Calculated properties

face-centered cubic Al was studied in PBEsol, where its density of states within about 0.4 eV of the Fermi level equals 0.418 states/eV per atom.
Cr$_{3}$V (space group Fm-3m) was studied in SCAN (remark: doubtful), where its energy of mixing from V and Cr in the Im-3m structure equals -61.26 meV/atom.
Within PBE, PdRu$_{3}$ (space group Pm-3m) is found to have a longitudinal speed of sound in a polycrystal of 6.328 km/s, a transverse speed of sound in a polycrystal of 3.626 km/s and an elastic Debye temperature of 496.7 K.
Within PBEsol, PtZrGe (space group F-43m) is found to have a long-wavelength refractive index (mean over directions) of 4.153 and a birefringence (extraordinary less ordinary index) of 0.000.
Within PBE+D3, ZB InP (-2.4% uniaxial strain along [110]) is found to have a hole mass (harmonic mean over directions) of 0.122 m_e. When unstrained InP (F-43m) is measured, the hole mass is 0.64 m_e (weighted average).
PtK$_{2}$Br$_{4}$ (space group P4/mmm) (+2% biaxial strain in the (001) plane, other dimensions held) was studied in PBEsol, where its computed smallest direct gap equals 1.462 eV.
BN (space group F-43m) (-1.2% uniaxial strain along [110]) was studied in PET-OMat-S (machine-learned potential), where its energy relative to the unstrained cell equals 2.551 meV/atom and its uniaxial stress, positive in tension equals -11.05 GPa.
Within PBEsol, cubic BAs (at 10 GPa) is found to have a hole mass (harmonic mean over directions) of 0.232 m_e.
Within GW (G0W0@PBE), HgF2 (space group Fm-3m) (on the lattice of CdF2) is found to have a computed band gap of 2.8 eV.
Within PBEsol, antifluorite Li$_{2}$Te is found to have an elastic constant C44 of 21.25 GPa, a Poisson's ratio (Hill average) of 0.219, a longitudinal speed of sound in a polycrystal of 3.863 km/s, a transverse speed of sound in a polycrystal of 2.317 km/s and an elastic Debye temperature of 270.9 K.
TiCuAl (space group P3m1) was studied in PBEsol, where its volume equals 14 Å³ per atom.
A-type Sc$_{2}$O$_{3}$ was studied in PBE, where its volume equals 11 Å³ per atom. When Sc2O3 (Ia-3) is measured, the volume is 11.92 Å³/atom (diffraction).
AgCuBr$_{2}$ (space group P4/mmm) was studied in PBEsol, where its bulk modulus equals 58 GPa.
otavite (CdCO$_{3}$) (space group R-3c) was studied in SevenNet-l3i5 (machine-learned potential), where its volume equals 12 Å³ per atom. In experiments on it, the volume is 11.39 Å³/atom (diffraction).
rock-salt TiC (-1% uniaxial strain along [111]) was studied in PET-MAD-S 1.6 (machine-learned potential), where its volume equals 10 Å³ per atom. In experiments on unstrained TiC (Fm-3m), the volume is 10.13 Å³/atom (diffraction).
Within PET-OMAD-S (machine-learned potential), Ag$_{3}$KCl$_{4}$ (space group Pm-3m) is found to have an elastic Debye temperature of 178.7 K.
NaTl-type AlLi (+1.5% uniaxial strain along [111]) was studied in r²SCAN, where its volume equals 16 Å³ per atom.
WTa$_{2}$CN$_{2}$ (space group P3m1) was studied in PBEsol, where its density equals 15.36 g/cm³, its mean distance to the nearest neighbour equals 2.190 Å, its lattice constant a equals 2.917 Å, its lattice constant c equals 8.589 Å and its mean distance from the Ta site to its 6 nearest neighbours equals 2.229 Å.
CdKP (space group P4/nmm) was studied in PBEsol, where its density equals 4.035 g/cm³, its mean distance to the nearest neighbour equals 2.914 Å, its lattice constant a equals 4.416 Å, its lattice constant c equals 7.702 Å and its mean distance from the P site to its 4 nearest neighbours equals 2.708 Å.
L12 Cu$_{3}$Pd (on the lattice of AuCu3) was studied in PBE+SOC, where its density of states within about 0.2 eV of the Fermi level equals 0.370 states/eV per atom.
zinc-blende BP (space group F-43m) (+0.8% uniaxial strain along [001]) was studied in PBE0@PBE, where its computed band gap equals 2.5 eV. Experiment gives unstrained BP (zinc blende, F-43m) a band gap of 2.0 eV.
Within PET-OMAD-S (machine-learned potential), w-AlN (-1.5% uniaxial strain along [11-20]) is found to have an energy relative to the unstrained cell of 2.373 meV/atom and a uniaxial stress, positive in tension of -4.852 GPa.
Bi$_{2}$Mg$_{2}$Ca (space group P-3m1) was studied in GLLB-SC, where its hole mass (harmonic mean over directions) equals 0.165 m_e. Measurements on it find a hole mass of 0.46 m_e (single crystal, density-of-states mass from room-temperature Seebeck and Hall data).
Within LDA, Na$_{2}$IBr (space group P4/mmm) is found to have a shear modulus (Hill average) of 12.25 GPa, a Young's modulus (Hill average) of 31.25 GPa, a highest zone-centre vibration of the computed cell of 188.2 cm⁻¹, an energy of mixing from NaI and NaBr in the Fm-3m structure of 24.00 meV/atom, a Poisson's ratio (Hill average) of 0.275 and a longitudinal speed of sound in a polycrystal of 3.226 km/s.
Within PBE, Cu$_{2}$BaSe$_{2}$ (space group I4/mmm) (-1.5% biaxial strain in the (001) plane, other dimensions held) is found to have a mean electron mass of 0.18 electron masses.
HInO$_{2}$ (space group Pmn2$_{1}$) was studied in PBEsol, where its volume equals 10 Å³ per atom. In experiments on HInO2 (Pmn21), the volume is 9.80 Å³/atom (diffraction).
fluorite CdF$_{2}$ (space group Fm-3m) was studied in WC, where its mean electron mass equals 0.37 electron masses. As measured, it has an electron mass of 0.4 m_e.
Within PBE, C15 Zn$_{2}$Zr (space group Fd-3m) is found to have a density of states within about 0.2 eV of the Fermi level of 1.236 states/eV per atom.
Within PBEsol, BAl2P2As (space group I-4m2) is found to have a transverse speed of sound in a polycrystal of 4.142 km/s and an elastic Debye temperature of 523.8 K.
CaCd2As2 (space group P-3m1) was studied in HSE06@PBE, where its computed smallest direct gap equals 1.003 eV.
SnMg$_{8}$Ge$_{3}$ (space group Pm-3m) was studied in PBEsol, where its energy of formation equals -0.3 eV per atom.
Within PBEsol, rock-salt TiN is found to have a density of 5.532 g/cm³, a mean distance to the nearest neighbour of 2.102 Å, a lattice constant a of 4.204 Å and a mean distance from N to its 6 nearest neighbours of 2.102 Å. Experiment gives it a density of 5.43 g/cm³ (theoretical (fully dense) value) and a = 4.242 Å (fcc rocksalt, ceramic, X-ray diffraction).